Simulation summary

crystal & symmetry & system & method & volume [Å^3/atom] & lab value \\
\hline
copper & I4/mmm, No. 139 & under 9 GPa pressure & SevenNet-l3i5 (machine-learned potential) & 11.3 & Cu (Fm-3m) at ambient pressure: volume = 11.83 Å³/atom (diffraction) \\
lithium monoarsenide & P4/mmm, No. 123 & - & revPBE & 17.1 & LiAs (P21/c): volume = 18.01 Å³/atom (diffraction) \\